Simulation summary

Ba1 O9 Si4 (Ama2) by r²SCAN => magnetization M 0.00 Bohr magnetons per atom
MgTi2O2(PO4)2 (P21/c) by r²SCAN+rVV10 => heat of formation -2.98 eV/atom
Ac2 P1 S1(101̄4) slab (R3̄m) by r²SCAN => electron work function 2.11 eV
palladium(IV) oxide (P6₃mc) by r²SCAN => theoretical density 6.47 g/cm3, formation energy ΔEcp relative to the most competing phases 16 meV/atom, cohesive energy Ec 3.69 eV/atom [measured: PdO2 (rutile, P42/mnm): density = 7.44 g/cm³ (powder, pycnometric)]
CoGaAs (R-3m), (0001) surface, no spin by GGA-PBEsol => γ_surf 0.66 J/m^2
Er1 K1 S2 (R3̄m), start: r²SCAN by GW (G0W0@r²SCAN) (remark: 4f levels left out) => calculated E_gap 4.16 eV
Ba2 Ga1 O9 V2 (P2₁/m) by r²SCAN+U => rigidity modulus 31 GPa, Young's modulus of elasticity 78 GPa
Cu4 In5 Li1 Mg10 Te20 (I4̄) by HSE => calculated E_gap 1.96 eV
BaGa2Se4 (I422) by r²SCAN+rVV10 => V/N 28.5 Å³/atom
Ag8MgAl7O16 (C2/m) by r²SCAN => heat of formation -2.10 eV/atom
tellurite (tellurium(IV) oxide) by r²SCAN => V/N 16.1 Å³/atom [measured: volume = 15.36 Å³/atom (diffraction)]
ordered AlSe₀.₂₅S₀.₇₅ (P6₃/mmc) by an optimally tuned hybrid (PBE-based, with a spin-orbit correction) => calculated Eg^dir − Eg (optimally tuned hybrid) 0.00 eV
Cu1 Pd3 Sn4 Zr4 (P4̄3m), neutral point defect V_Zr by r²SCAN => change in net spin moment caused by a single vacancy 0.00 Bohr magnetons
Ac2 Mg1 O4 (I4/mmm) by r²SCAN => rigidity modulus 81 GPa, Young's modulus of elasticity 204 GPa
Ra2CePtO6 (Fm-3m) by r²SCAN+U => magnetization M 0.00 Bohr magnetons per atom
Pt6 Rh29 Ta5(0001) slab (P6̄m2) by GGA-PBEsol => γ_surf 1.84 J/m^2
SrGe(PO4)2 (C2/m) by r²SCANh => calculated E_gap 6.35 eV
B1 Co1 Fe1 (Ima2) by r²SCAN => site magnetic moment (max.) 2.51 Bohr magnetons, magnetisation μ0M 1.63 T, magnitude of the spin polarization at the Fermi level 60 %, E(lowest non-FM order) − E(FM) 141 meV per magnetic atom
Au3 Lu1 O6 (P3₁21) by r²SCAN => high-frequency dielectric constant ε∞ (r2SCAN) 6.34
Ge1 La6 Te7 (R3) by r²SCAN+rVV10 => heat of formation -1.79 eV/atom
Al2 Ir1 Nb3(213̄0) slab (P6/mmm) by r²SCAN => γ_surf 2.38 J/m^2
Ba1 C3 Sr1 (Cm), temperature: 300, carriers: electrons, doping: 19 by strained cells' stresses (r²SCAN+rVV10) => longitudinal modulus CL as entered in AMSET 92 GPa
Y19Ir4In17 (P4/m) by r²SCAN => V/N 25.3 Å³/atom
Hf1 N6 Re2(1 1 0) slab (Pbcn) by r²SCAN+rVV10 (remark: about 1.6 eV more on a face of like energy) => semi-local DFT ionization potential (IP) 6.48 eV, semilocal EA 5.10 eV